As measured, AlAs (F-43m) has a Knoop hardness of 5 GPa, a longitudinal speed of sound of 5.7 km/s (approximate, derived from GaAs/AlAs superlattice line frequencies with elastic model, along growth axis, Raman folded acoustic phonons) and a Debye temperature of 417 K (sphalerite). With DFT (PBEsol), we obtain for B3 aluminium arsenide a calculated Vickers hardness (empirical relation) of 5.842 GPa, a polycrystalline longitudinal sound velocity of 5.773 km/s, a S-wave velocity of the polycrystalline material of 3.275 km/s and a Debye temperature from elastic wave velocities of 378.7 K.
Experiment gives GaSb (F-43m) a hardness of 450 kgf/mm² (zincblende), a longitudinal speed of sound of 4.3 km/s, a transverse speed of sound of 2.52 km/s and a Debye temperature of 266 K (zincblende, 300 K). Calculations on zinc-blende GaSb (F-43m) with PET-OMat-S (machine-learned potential) yield a calculated Vickers hardness (empirical relation) of 4.578 GPa, a polycrystalline longitudinal sound velocity of 4.032 km/s, a S-wave velocity of the polycrystalline material of 2.393 km/s and a Debye temperature from elastic wave velocities of 253.8 K.